Relaxed structures from a DFT study of interstitial Pt in BaTiO3 (R3m)

They can include metastable forms and reference structures, such as a clean host or a free molecule. Learned potentials proposed many of the starting structures, and made any amorphous part.

A periodic cell (Ba12O36PtTi12, charge +5, net moment 3 μB), relaxed in HSE06 with forces of up to 0.42 eV/Å left:
61
Lattice="-5.6797 6.5584 -4.6628 2.8399 8.198 4.6628 5.6797 6.5584 -4.6628" pbc="T T T"
O 2.763 9.846 -6.954
Ba -0.047 9.902 -7.016
O 1.35 12.32 -6.943
O -1.441 12.343 -6.805
O -0.036 14.719 -6.791
Ti 0.004 13.102 -5.926
Ti -2.703 8.411 -5.833
Ba 2.878 11.446 -4.67
O 2.641 6.559 -4.614
O -1.467 9.013 -4.594
O 1.333 9.004 -4.621
O -0.002 11.35 -4.602
O 1.524 13.977 -4.607
O 4.237 14 -4.599
Ba -0.012 16.333 -4.633
O 2.815 16.426 -4.603
O 4.225 9.192 -4.53
Ba 5.089 6.894 -4.265
Ti 0.074 9.778 -3.612
Ti 5.685 9.951 -3.634
Ti 2.926 14.69 -3.626
Ti -2.698 4.811 -3.294
Ba 0.424 12.864 -2.663
Ba -0.02 3.253 -2.285
O 2.768 3.298 -2.253
O -1.467 5.732 -2.275
Ba -2.896 8.166 -2.343
O -0.042 8.156 -2.275
Ba 2.78 8.227 -2.328
O 1.484 10.599 -2.274
O 2.919 13.087 -2.274
Ba 5.672 13.127 -2.327
O 4.215 15.632 -2.301
O 1.323 5.762 -2.243
O -1.532 10.724 -2.214
O 4.253 10.692 -2.198
O 7.071 10.69 -2.248
O 1.253 15.634 -2.197
O -2.827 13.204 -2.142
O -1.507 15.493 -2.127
Ti 0.054 6.594 -1.282
Ti 2.947 11.431 -1.263
Ti 5.544 16.309 -1.297
Ti -2.931 11.228 -1.199
Pt -1.479 13.946 -1.074
Ba -0.006 9.866 -0.066
Ba 2.858 4.966 0.013
O 1.399 7.413 0.047
O -1.498 12.423 0.011
O -0.177 14.72 0.016
Ba 2.794 14.72 -0.038
O 1.337 2.492 0.087
O -0.01 4.953 0.091
O 2.816 9.845 0.09
O 4.202 12.28 0.102
O 1.262 12.366 0.11
O 6.972 12.373 0.108
O 4.17 7.426 0.209
Ti 2.739 8.252 0.96
Ti 5.563 13.05 1.046
O 1.305 9.062 2.44

A periodic cell (Ba12O36PtTi12, charge +4, net moment 2 μB), relaxed in HSE06:
61
Lattice="-5.6797 6.5584 -4.6628 2.8399 8.198 4.6628 5.6797 6.5584 -4.6628" pbc="T T T"
O -1.346 12.211 -6.952
O 1.427 12.306 -6.871
O 0.093 14.693 -6.945
O 2.807 9.786 -6.822
Ti 0.117 13.046 -5.936
Ba 2.851 11.399 -4.659
O -2.85 6.576 -4.583
O -1.417 9.023 -4.626
O 4.373 9.038 -4.628
O -0.004 11.443 -4.586
O 1.369 13.888 -4.572
O 4.131 13.985 -4.562
O 2.655 16.364 -4.614
O 1.361 9.024 -4.504
Ti -0.041 9.837 -3.703
Ti 5.773 9.777 -3.651
Ti 2.74 14.668 -3.626
Ba 3.286 7.915 -2.682
Ba 5.649 13.161 -2.389
O -1.422 5.755 -2.26
O 1.338 5.756 -2.254
Ba -2.825 8.19 -2.343
O 7.064 10.69 -2.315
Ba -0.005 13.048 -2.3
O 2.781 13.093 -2.264
O -0.03 17.963 -2.29
Ba 2.788 18.043 -2.343
O 0.008 8.236 -2.19
O 1.359 10.583 -2.178
O -1.542 10.69 -2.227
O 4.145 10.69 -2.239
O 1.329 15.568 -2.249
O 4.236 15.594 -2.176
Ti -2.962 11.395 -1.32
Ti 0.057 16.399 -1.288
Ti 5.683 16.363 -1.288
Ti -0.039 6.315 -1.239
Ti 2.985 11.609 -1.216
Pt 1.383 9.003 -1.093
Ba 2.859 4.916 -0.077
Ba 5.647 9.776 -0.054
O 1.407 2.503 0.049
O -0.004 4.922 0.033
O 1.369 7.441 0.01
O 2.724 9.789 0.021
O 4.224 12.257 0.043
O 7.018 12.26 0.028
O 5.679 14.604 0.037
Ba -2.794 14.707 -0.034
Ba 2.861 14.758 -0.013
O 4.143 7.402 0.095
O 1.332 12.326 0.089
O -1.452 12.443 0.117
Ba -0.562 10.139 0.361
Ti 5.742 13.027 1.026
Ti 0.013 13.204 1.023
Ti 2.989 8.074 1.299
Ba 2.79 11.414 2.287
O 2.771 6.551 2.357
O 1.345 9.024 2.383
O 4.222 8.983 2.37

A periodic cell (Ba12O36PtTi12, charge +3, net moment 1 μB), relaxed in HSE06:
61
Lattice="-5.6797 6.5584 -4.6628 2.8399 8.198 4.6628 5.6797 6.5584 -4.6628" pbc="T T T"
Ba 0.047 9.853 -6.992
O -2.713 9.764 -6.923
O 2.818 9.84 -6.897
O 1.32 12.357 -6.88
O 1.419 17.189 -6.948
Ti -0.085 13.084 -5.987
O 4.253 9.076 -4.65
Ba -2.829 11.42 -4.719
Ba 0.072 16.373 -4.704
O -2.804 6.505 -4.566
O 2.875 6.583 -4.632
O -1.437 8.97 -4.557
O -0.151 11.451 -4.598
O 4.185 13.987 -4.563
O 2.847 16.426 -4.573
O 1.441 18.918 -4.612
O 1.316 9.07 -4.54
O 1.404 14.089 -4.549
Ba 2.323 11.77 -4.326
Ti -0.064 9.753 -3.604
Ti 2.873 14.848 -3.63
Ti 5.873 9.78 -3.419
Ba 2.845 8.259 -2.394
Ba 5.655 13.07 -2.385
O 1.366 5.779 -2.257
O 4.252 5.79 -2.313
Ba -2.812 8.127 -2.303
O 5.64 8.218 -2.305
O 4.201 10.678 -2.263
O -2.833 13.053 -2.287
Ba -0.017 13.13 -2.336
O -1.316 15.499 -2.279
O 4.291 15.599 -2.259
O -1.438 5.659 -2.175
O -0.03 8.156 -2.247
O -1.482 10.653 -2.234
O 1.417 10.681 -2.18
O 2.828 13.078 -2.17
O 1.46 15.585 -2.199
Ti -2.752 11.49 -1.275
Ti 2.867 11.459 -1.287
Ti 5.689 16.226 -1.293
Ti 0.146 16.333 -1.261
Ti 0.188 6.635 -1.201
Pt -1.408 4.079 -1.087
Ba -2.775 14.768 -0.066
O 1.426 7.348 0.039
O 4.21 7.358 0.037
O 2.868 9.701 0.044
Ba 0.048 9.832 -0.018
O -1.383 12.304 0.037
O 4.401 12.339 0.032
Ba 2.886 14.701 0.003
O 1.36 2.472 0.101
O 0.002 4.912 0.076
O 1.409 12.301 0.144
Ti 2.925 8.121 1.031
Ti 0.013 13.073 0.988
Ti 5.803 13.121 0.992
Ba 3.321 11.219 1.99
O 1.38 9.025 2.396

A periodic cell (Ba12O36PtTi12, charge +2), relaxed in HSE06:
61
Lattice="-5.6797 6.5584 -4.6628 2.8399 8.198 4.6628 5.6797 6.5584 -4.6628" pbc="T T T"
Ba -0.065 9.855 -6.955
O -2.862 9.788 -6.909
O -1.292 12.252 -6.865
O 0.102 14.703 -6.887
O 2.797 9.817 -6.804
O 1.465 12.324 -6.819
Ti 0.12 13.061 -5.895
Ba -2.784 11.476 -4.695
Ba 0.001 6.563 -4.644
O -4.256 9.083 -4.567
O 4.378 9.063 -4.593
Ba 2.869 11.438 -4.627
O -2.857 6.601 -4.525
O -1.37 9.041 -4.548
O 1.41 9.021 -4.49
O 0.032 11.435 -4.522
O 1.379 13.904 -4.506
O 4.132 13.998 -4.495
O 2.662 16.361 -4.538
Ti 0.031 9.811 -3.614
Ti 5.775 9.844 -3.627
Ti 2.745 14.703 -3.572
Ba 3.269 7.938 -2.635
Ba 5.635 13.181 -2.359
Ba -2.799 8.228 -2.296
O 7.063 10.717 -2.271
Ba -0.016 13.059 -2.27
O 1.383 5.745 -2.238
O -1.377 5.791 -2.204
O -0.004 8.214 -2.168
O -1.556 10.73 -2.162
O 1.39 10.656 -2.159
O 4.188 10.696 -2.221
O 2.789 13.072 -2.194
O -1.44 15.562 -2.22
O 1.331 15.574 -2.187
O 4.223 15.617 -2.15
Ti -2.962 11.488 -1.292
Ti 0.002 16.382 -1.262
Ti 5.663 16.389 -1.254
Ti 0.034 6.422 -1.235
Ti 2.921 11.51 -1.23
Pt 1.452 8.996 -1.009
Ba 5.653 9.784 -0.023
Ba -2.816 14.738 -0.012
O 0.013 4.931 0.069
O 1.418 7.341 0.131
O 4.187 7.402 0.15
O 4.243 12.275 0.088
O 7.021 12.277 0.081
O 5.672 14.626 0.068
O 2.861 9.844 0.153
O 1.32 12.361 0.161
O -1.46 12.461 0.167
Ba -0.52 10.129 0.333
Ti 5.66 13.015 1.032
Ti -0.002 13.215 1.087
Ti 2.927 8.127 1.193
Ba 2.781 11.441 2.322
O 2.78 6.581 2.423
O 1.326 9.055 2.44

A periodic cell (Ba12O36PtTi12, charge +1, net moment 1 μB), relaxed in HSE06 with forces of up to 0.17 eV/Å left:
61
Lattice="-5.6797 6.5584 -4.6628 2.8399 8.198 4.6628 5.6797 6.5584 -4.6628" pbc="T T T"
O -2.851 9.832 -6.925
Ba -0.058 9.85 -6.94
O -1.299 12.242 -6.885
O 0.104 14.707 -6.898
O 2.809 9.802 -6.786
O 1.449 12.319 -6.813
Ti 0.088 13.054 -5.859
Ba -2.792 11.501 -4.688
Ba 0.007 6.562 -4.631
O 4.377 9.047 -4.586
O -4.246 9.09 -4.565
O -1.378 9.071 -4.556
Ba 2.865 11.433 -4.625
O -1.443 13.934 -4.565
O -2.86 6.605 -4.511
O 1.4 9.027 -4.485
O 0.012 11.442 -4.544
O 1.384 13.897 -4.501
O 4.132 13.984 -4.494
O 2.671 16.338 -4.501
Ti -2.831 5.024 -3.551
Ti 0.013 9.814 -3.603
Ti 5.791 9.838 -3.601
Ti 2.749 14.685 -3.55
Ba 3.276 7.934 -2.605
Ba 5.652 13.173 -2.367
O 1.368 5.737 -2.253
Ba -2.804 8.223 -2.274
O 7.058 10.681 -2.267
Ba -0.022 13.068 -2.265
O -1.406 5.769 -2.201
O -0.058 8.189 -2.233
O -1.529 10.705 -2.158
O 1.392 10.725 -2.224
O 4.202 10.708 -2.242
O -2.906 13.065 -2.215
O 2.799 13.098 -2.184
O -1.385 15.618 -2.19
O 1.348 15.582 -2.174
O 4.25 15.607 -2.127
Ti -2.932 11.494 -1.279
Ti 0.04 6.426 -1.226
Ti 2.93 11.493 -1.23
Ti 0.001 16.384 -1.25
Ti 5.688 16.37 -1.215
Pt 1.38 9.043 -1.11
O 1.343 7.377 0.022
Ba 5.648 9.771 -0.019
O 2.795 9.899 0.044
Ba -2.806 14.732 -0.001
O 0.02 4.926 0.063
O 4.252 12.273 0.077
O 7.023 12.265 0.082
O 5.691 14.641 0.071
O -1.471 12.442 0.174
O 1.308 12.373 0.167
Ba -0.502 10.116 0.377
Ti 5.675 12.993 1.054
Ti 2.923 8.144 1.205
Ba 2.786 11.442 2.312
O 1.351 9.045 2.444

A periodic cell (Ba12O36PtTi12, charge +6, net moment 4 μB), relaxed in HSE06:
61
Lattice="-5.6797 6.5584 -4.6628 2.8399 8.198 4.6628 5.6797 6.5584 -4.6628" pbc="T T T"
O 1.412 12.288 -6.954
O 2.837 9.859 -6.927
O -1.416 12.237 -6.917
O -0.008 14.652 -6.833
Ti 0.093 13.091 -5.93
Ti -2.654 8.291 -5.74
Ba 5.621 6.591 -4.661
Ba 2.874 11.52 -4.66
O -2.87 6.5 -4.572
O -1.407 9.014 -4.584
O 1.402 9.049 -4.589
O 4.258 9.028 -4.592
O 0.012 11.408 -4.586
Ba -2.84 11.493 -4.609
O 1.48 13.835 -4.563
O 2.771 16.333 -4.577
O 2.837 6.417 -4.513
O -4.272 9.011 -4.55
Ba -0.021 15.8 -4.223
Ti 5.681 9.793 -3.735
Ti 0.095 9.879 -3.637
Ti 2.865 14.827 -3.614
Ti -2.817 5.066 -3.501
Ti 2.835 5.131 -3.287
Ba 5.651 13.626 -2.676
O 1.41 5.709 -2.272
O -1.418 5.751 -2.323
O 0.001 8.135 -2.292
Ba 2.865 8.245 -2.327
Ba -2.85 8.255 -2.309
O 1.441 10.648 -2.26
Ba 0.035 13.08 -2.318
O 4.256 15.671 -2.294
Ba 2.865 18.028 -2.343
O -1.462 10.693 -2.246
O 7.007 10.696 -2.166
O 2.911 12.995 -2.207
O -2.89 13.097 -2.22
O -1.473 15.523 -2.153
O 1.422 15.524 -2.166
O -0.039 17.883 -2.228
O 4.38 10.672 -2.143
Ti -0.064 6.66 -1.32
Ti 5.686 16.545 -1.313
Ti 2.61 11.55 -1.173
Ti -2.592 11.598 -1.195
Pt 5.701 11.454 -1.068
O -1.46 7.434 -0.038
O 1.427 7.424 -0.039
Ba -0.006 9.902 -0.031
O 4.369 12.184 0.03
O 7.009 12.2 0.036
O -1.431 12.3 0.04
O 1.428 12.292 0.038
Ba 2.902 14.788 -0.045
O -0.008 4.849 0.119
O 4.146 7.284 0.126
O 2.903 9.778 0.111
Ti 2.766 8.156 0.989
Ba 2.826 11.481 2.324
O 1.362 9.126 2.398

A periodic cell (Ba12O36PtTi12, charge +6), relaxed in DD-RSH-CAM with forces of up to 0.13 eV/Å left:
61
Lattice="-5.6797 6.5584 -4.6628 2.8399 8.198 4.6628 5.6797 6.5584 -4.6628" pbc="T T T"
O 2.76 9.827 -6.956
Ba -0.065 9.88 -7.013
O 1.376 12.298 -6.958
O -1.403 12.342 -6.785
O -0.013 14.686 -6.763
Ti 0.03 13.085 -5.918
Ti -2.745 8.46 -5.806
Ba 2.887 11.435 -4.667
O 2.648 6.539 -4.628
O -1.462 9.035 -4.586
O 1.344 8.985 -4.643
O 0.02 11.338 -4.597
O 1.532 13.954 -4.598
O 4.243 13.995 -4.619
Ba -0.021 16.311 -4.624
O 2.797 16.407 -4.603
O 4.264 9.206 -4.52
Ba 5.085 6.906 -4.246
Ti 0.094 9.758 -3.635
Ti 5.683 9.982 -3.629
Ti 2.943 14.665 -3.646
Ti -2.715 4.82 -3.267
Ba 0.437 12.849 -2.65
Ba -0.033 3.274 -2.296
O 2.769 3.315 -2.254
O -1.463 5.727 -2.276
O 1.329 5.767 -2.264
Ba -2.883 8.182 -2.33
O -0.032 8.158 -2.292
Ba 2.792 8.216 -2.325
O 1.512 10.594 -2.284
O 7.069 10.687 -2.253
O 2.931 13.072 -2.285
Ba 5.667 13.124 -2.34
O 4.215 15.615 -2.317
O 4.275 10.684 -2.211
O -1.55 10.782 -2.168
O -2.811 13.242 -2.148
O -1.483 15.513 -2.087
O 1.191 15.628 -2.15
Ti 0.057 6.599 -1.3
Ti 2.962 11.413 -1.287
Ti 5.523 16.307 -1.321
Ti -2.982 11.233 -1.153
Pt -1.492 13.959 -1.066
Ba -0.016 9.874 -0.089
Ba 2.867 4.99 0.013
O 1.394 7.429 0.03
O -1.526 12.432 -0.016
O -0.209 14.688 0.038
Ba 2.787 14.714 -0.049
O 1.362 2.487 0.078
O 0.01 4.952 0.083
O 2.809 9.856 0.08
O 4.211 12.277 0.089
O 1.22 12.39 0.105
O 6.984 12.36 0.089
O 4.148 7.436 0.263
Ti 2.692 8.282 0.969
Ti 5.538 13.05 1.032
O 1.312 9.055 2.423

A periodic cell (Ba12O36PtTi12, charge +6), relaxed in DD-RSH-CAM with forces of up to 0.43 eV/Å left:
61
Lattice="-5.6797 6.5584 -4.6628 2.8399 8.198 4.6628 5.6797 6.5584 -4.6628" pbc="T T T"
Ba -0.063 9.858 -6.993
O 1.392 12.292 -7.019
O 2.786 9.817 -6.948
O -1.381 12.335 -6.775
O 0.001 14.67 -6.76
Ti 0.076 13.06 -5.937
Ti -2.731 8.496 -5.784
Ba 2.904 11.425 -4.662
O 2.664 6.536 -4.637
O -2.994 6.55 -4.614
O 1.372 8.975 -4.646
O -1.44 9.064 -4.584
O 0.051 11.339 -4.61
Ba -2.797 11.562 -4.643
O 1.537 13.93 -4.615
O 4.238 13.989 -4.624
Ba -0.04 16.288 -4.63
O 2.767 16.389 -4.577
O 4.279 9.188 -4.521
Ba 5.11 6.882 -4.252
Ti 0.145 9.758 -3.641
Ti 5.707 9.963 -3.639
Ti 2.938 14.637 -3.64
Ti -2.694 4.813 -3.25
Ba 0.415 12.852 -2.648
Ba 5.634 13.106 -2.352
Ba -0.026 3.292 -2.299
O 2.778 3.341 -2.261
O -1.444 5.725 -2.269
O 1.339 5.775 -2.274
Ba -2.859 8.212 -2.322
O -0.032 8.167 -2.303
Ba 2.827 8.198 -2.322
O 1.496 10.577 -2.301
O 2.923 13.081 -2.295
O 4.229 15.612 -2.314
O 4.248 10.683 -2.217
O 7.036 10.662 -2.241
O -1.589 10.886 -2.103
O 1.133 15.604 -2.122
Ti 0.074 6.606 -1.303
Ti 2.944 11.402 -1.29
Ti 5.547 16.289 -1.32
Ti -3.054 11.228 -1.113
Pt -1.505 13.979 -1.07
Ba -0.042 9.878 -0.094
Ba 2.799 14.712 -0.053
O 1.366 7.433 0.009
O -1.533 12.411 0.028
O 1.372 2.47 0.07
O 0.025 4.938 0.078
O 2.78 9.879 0.058
O 4.213 12.276 0.084
O 1.19 12.41 0.083
O 6.997 12.361 0.084
O 4.113 7.456 0.332
Ti 2.651 8.304 0.955
Ti 5.541 13.041 1.032
O 1.337 9.031 2.42
O 2.786 6.664 2.505
O 4.165 9.013 2.525

A periodic cell (Ba12O36PtTi12, charge +5, net moment 3 μB), relaxed in DD-RSH-CAM with forces of up to 0.19 eV/Å left:
61
Lattice="-5.6797 6.5584 -4.6628 2.8399 8.198 4.6628 5.6797 6.5584 -4.6628" pbc="T T T"
O 2.779 9.835 -6.955
Ba -0.043 9.91 -7.041
O 1.35 12.309 -6.906
O -1.429 12.347 -6.791
O -0.031 14.701 -6.772
Ti 0.032 13.083 -5.923
Ti -2.698 8.432 -5.82
Ba 2.883 11.437 -4.681
Ba -0.009 16.326 -4.654
O -2.986 6.534 -4.603
O 2.648 6.555 -4.627
O -1.453 9.029 -4.606
O 1.343 8.998 -4.637
O 0.005 11.346 -4.591
O 1.523 13.966 -4.594
O 4.23 13.997 -4.614
O 2.809 16.404 -4.612
O 4.253 9.195 -4.523
Ba 5.096 6.895 -4.247
Ti 0.084 9.768 -3.63
Ti 5.694 9.966 -3.634
Ti 2.929 14.681 -3.64
Ti -2.694 4.799 -3.327
Ba 0.422 12.862 -2.647
Ba -2.908 8.153 -2.363
Ba -0.022 3.277 -2.288
O 2.761 3.306 -2.259
O -1.464 5.723 -2.28
O 1.313 5.772 -2.257
O -0.042 8.158 -2.29
Ba 2.792 8.222 -2.331
O 1.487 10.595 -2.284
O 2.918 13.083 -2.282
Ba 5.652 13.119 -2.338
O 4.225 15.624 -2.312
O -1.56 10.745 -2.222
O 4.248 10.698 -2.205
O 7.074 10.702 -2.247
O 1.212 15.65 -2.205
O -2.8 13.222 -2.103
O -1.504 15.481 -2.096
Ti 0.037 6.595 -1.301
Ti 2.942 11.429 -1.272
Ti 5.537 16.313 -1.315
Ti -2.932 11.215 -1.177
Pt -1.448 13.934 -0.997
Ba -0.029 9.892 -0.087
Ba 2.771 14.717 -0.057
Ba 2.857 4.976 -0.006
O 1.384 7.424 0.035
O -1.494 12.385 0.05
O 1.339 2.508 0.074
O -0.003 4.955 0.085
O 2.811 9.853 0.079
O 1.287 12.349 0.125
O 4.203 12.279 0.087
O 6.957 12.379 0.096
O 4.135 7.442 0.298
Ti 2.68 8.284 0.96
Ti 5.55 13.05 1.034
O 1.324 9.047 2.434

A periodic cell (Ba12O36PtTi12, charge +4, net moment 2 μB), relaxed in DD-RSH-CAM with forces of up to 0.19 eV/Å left:
61
Lattice="-5.6797 6.5584 -4.6628 2.8399 8.198 4.6628 5.6797 6.5584 -4.6628" pbc="T T T"
O -1.335 12.209 -6.956
O 1.434 12.307 -6.875
O 0.096 14.685 -6.946
O 2.815 9.774 -6.81
Ti 0.126 13.044 -5.943
Ba 2.862 11.404 -4.672
O -2.842 6.575 -4.587
O -1.423 9.027 -4.638
O 4.377 9.038 -4.61
O -0.007 11.441 -4.592
O 1.365 13.882 -4.579
O 4.109 13.986 -4.55
O 2.655 16.356 -4.617
O 1.345 9.043 -4.47
Ti -0.08 9.844 -3.72
Ti 5.782 9.776 -3.661
Ti 2.723 14.667 -3.629
Ba 3.287 7.913 -2.664
Ba 5.648 13.175 -2.405
Ba 2.791 18.04 -2.353
O 1.334 5.749 -2.257
O -1.407 5.763 -2.257
Ba -2.825 8.185 -2.342
O 7.068 10.685 -2.324
Ba -0.018 13.07 -2.305
O 2.772 13.098 -2.255
O 1.317 15.57 -2.257
O -0.028 17.959 -2.302
O 0.018 8.24 -2.176
O 1.359 10.572 -2.162
O -1.537 10.69 -2.231
O 4.114 10.704 -2.231
O 4.245 15.604 -2.157
Ti -2.97 11.402 -1.338
Ti 0.035 16.392 -1.311
Ti 5.693 16.361 -1.277
Ti -0.015 6.31 -1.229
Ti 2.996 11.635 -1.189
Pt 1.381 8.999 -1.081
Ba 2.852 4.928 -0.094
Ba 5.642 9.772 -0.064
O 1.405 2.5 0.041
O -0.001 4.911 0.027
O 1.371 7.419 0.027
O 2.72 9.783 0.028
O 4.236 12.265 0.041
O 7.025 12.258 0.018
Ba -2.789 14.701 -0.044
Ba 2.863 14.768 -0.016
O 4.15 7.399 0.105
O 1.338 12.33 0.082
O -1.426 12.448 0.125
O 5.685 14.599 0.054
Ba -0.566 10.132 0.374
Ti 5.754 13.023 1.02
Ti 0.023 13.216 1.023
Ti 2.969 8.064 1.265
Ba 2.784 11.408 2.283
O 2.775 6.542 2.353
O 1.341 9.025 2.412
O 4.218 8.978 2.362

A periodic cell (Ba12O36PtTi12, charge +3, net moment 1 μB), relaxed in DD-RSH-CAM with forces of up to 0.14 eV/Å left:
61
Lattice="-5.6797 6.5584 -4.6628 2.8399 8.198 4.6628 5.6797 6.5584 -4.6628" pbc="T T T"
Ba 0.051 9.859 -6.994
O -2.709 9.749 -6.914
O 2.827 9.837 -6.895
O 1.3 12.364 -6.873
O 1.419 17.189 -6.945
Ti -0.102 13.096 -5.999
O 4.254 9.082 -4.656
Ba -2.832 11.414 -4.723
Ba 0.074 16.374 -4.699
O -2.797 6.493 -4.564
O 2.879 6.584 -4.64
O -1.44 8.963 -4.558
O -0.156 11.441 -4.596
O 4.183 13.997 -4.556
O 2.85 16.431 -4.575
O 1.442 18.925 -4.613
O 1.3 9.073 -4.534
O 1.418 14.1 -4.54
Ba 2.313 11.778 -4.331
Ti -0.077 9.753 -3.609
Ti 2.875 14.862 -3.631
Ti 5.872 9.785 -3.413
Ba 2.836 8.267 -2.401
Ba 5.65 13.067 -2.389
O 1.36 5.789 -2.25
O 4.246 5.792 -2.32
Ba -2.815 8.121 -2.302
O 5.633 8.218 -2.303
O 4.203 10.677 -2.25
O -2.829 13.048 -2.289
Ba -0.017 13.13 -2.341
O -1.305 15.5 -2.273
O 4.296 15.604 -2.261
O -1.436 5.652 -2.169
O -0.034 8.152 -2.244
O -1.487 10.653 -2.234
O 1.429 10.683 -2.178
O 2.833 13.064 -2.164
O 1.468 15.585 -2.198
Ti -2.755 11.488 -1.278
Ti 2.866 11.458 -1.289
Ti 5.693 16.225 -1.303
Ti 0.156 16.33 -1.265
Ti 0.185 6.638 -1.204
Pt -1.409 4.079 -1.084
Ba -2.764 14.768 -0.073
O 1.428 7.346 0.036
O 4.208 7.354 0.034
Ba 0.05 9.832 -0.026
O -1.376 12.304 0.034
O 4.41 12.345 0.044
Ba 2.891 14.7 -0.001
O 1.352 2.475 0.12
O -0.003 4.904 0.077
O 2.87 9.69 0.054
O 1.407 12.298 0.143
Ti 2.918 8.11 1.021
Ti 0.019 13.067 0.98
Ti 5.811 13.136 0.98
Ba 3.329 11.216 1.993
O 1.376 9.022 2.396

A periodic cell (Ba12O36PtTi12, charge +2), relaxed in DD-RSH-CAM:
61
Lattice="-5.6797 6.5584 -4.6628 2.8399 8.198 4.6628 5.6797 6.5584 -4.6628" pbc="T T T"
Ba -0.068 9.858 -6.959
O -2.863 9.783 -6.914
O -1.271 12.258 -6.851
O 0.109 14.691 -6.879
O 2.8 9.804 -6.799
O 1.481 12.326 -6.818
Ti 0.139 13.062 -5.896
Ba -0.004 6.563 -4.652
Ba -2.767 11.476 -4.699
O -4.254 9.088 -4.57
O 4.389 9.068 -4.578
Ba 2.88 11.439 -4.63
O -2.856 6.608 -4.529
O -1.355 9.047 -4.548
O 1.417 9.017 -4.491
O 0.047 11.424 -4.521
O 1.377 13.9 -4.507
O 4.116 14.004 -4.487
O 2.656 16.353 -4.532
Ti -2.844 5.034 -3.576
Ti 0.048 9.806 -3.622
Ti 5.785 9.859 -3.639
Ti 2.733 14.705 -3.573
Ba 3.28 7.934 -2.626
Ba 5.627 13.192 -2.37
Ba -2.79 8.234 -2.299
O 7.056 10.719 -2.277
Ba -0.017 13.051 -2.27
O 1.383 5.736 -2.24
O -1.366 5.793 -2.205
O 0.002 8.202 -2.178
O 1.393 10.653 -2.16
O 4.181 10.705 -2.216
O 2.784 13.069 -2.192
O -1.442 15.564 -2.219
O 1.322 15.575 -2.187
O -1.576 10.741 -2.147
O 4.229 15.621 -2.147
Ti -2.983 11.495 -1.298
Ti -0.004 16.382 -1.266
Ti 5.657 16.391 -1.254
Ti 0.045 6.42 -1.247
Ti 2.917 11.512 -1.236
Pt 1.446 8.993 -1.019
Ba 5.646 9.777 -0.028
Ba -2.817 14.737 -0.008
O 0.021 4.933 0.06
O 1.423 7.349 0.124
O 2.846 9.829 0.15
O 4.238 12.268 0.084
O 7.013 12.272 0.077
O 5.669 14.613 0.082
O 4.18 7.403 0.171
O 1.313 12.37 0.167
O -1.449 12.473 0.178
Ba -0.526 10.135 0.33
Ti 5.646 13.004 1.022
Ti 2.927 8.125 1.204
Ba 2.77 11.433 2.316
O 2.769 6.581 2.425
O 1.322 9.053 2.457

A periodic cell (Ba12O36PtTi12, charge +1, net moment 1 μB), relaxed in DD-RSH-CAM with forces of up to 0.17 eV/Å left:
61
Lattice="-5.6797 6.5584 -4.6628 2.8399 8.198 4.6628 5.6797 6.5584 -4.6628" pbc="T T T"
O -2.846 9.826 -6.922
Ba -0.057 9.859 -6.946
O -1.288 12.246 -6.875
O 0.106 14.702 -6.891
O 2.818 9.786 -6.774
O 1.453 12.326 -6.803
Ti 0.086 13.066 -5.853
Ba -2.78 11.499 -4.691
Ba 0.003 6.558 -4.643
O 4.388 9.048 -4.576
O -4.244 9.096 -4.563
O -1.366 9.071 -4.554
Ba 2.869 11.436 -4.63
O -1.439 13.929 -4.57
O -2.856 6.615 -4.507
O 1.405 9.021 -4.486
O 0.021 11.433 -4.539
O 1.38 13.897 -4.499
O 4.115 13.992 -4.482
O 2.668 16.333 -4.497
Ti 0.025 9.812 -3.613
Ti 5.795 9.844 -3.617
Ti -2.833 5.046 -3.548
Ti 2.733 14.682 -3.548
Ba 3.283 7.929 -2.602
Ba 5.645 13.175 -2.376
O 1.364 5.727 -2.258
Ba -2.804 8.227 -2.274
O 7.055 10.68 -2.267
Ba -0.032 13.066 -2.263
O -1.403 5.773 -2.2
O -0.049 8.18 -2.238
O 1.396 10.717 -2.22
O 4.198 10.718 -2.242
O -2.913 13.055 -2.203
O 2.791 13.097 -2.186
O -1.376 15.621 -2.178
O 1.347 15.584 -2.17
O -1.545 10.706 -2.144
O 4.265 15.609 -2.122
Ti -2.958 11.489 -1.288
Ti 0 16.392 -1.256
Ti 0.052 6.421 -1.236
Ti 2.934 11.491 -1.236
Ti 5.686 16.371 -1.219
Pt 1.383 9.036 -1.121
O 1.332 7.369 0.004
Ba 5.646 9.766 -0.017
O 2.79 9.909 0.027
Ba -2.802 14.728 0.003
O 0.024 4.923 0.056
O 4.255 12.27 0.073
O 7.017 12.259 0.082
O 5.692 14.627 0.082
O 1.301 12.387 0.178
O -1.457 12.455 0.192
Ba -0.512 10.13 0.372
Ti 5.67 12.989 1.041
Ti 2.907 8.146 1.203
Ba 2.784 11.44 2.305
O 1.352 9.041 2.446
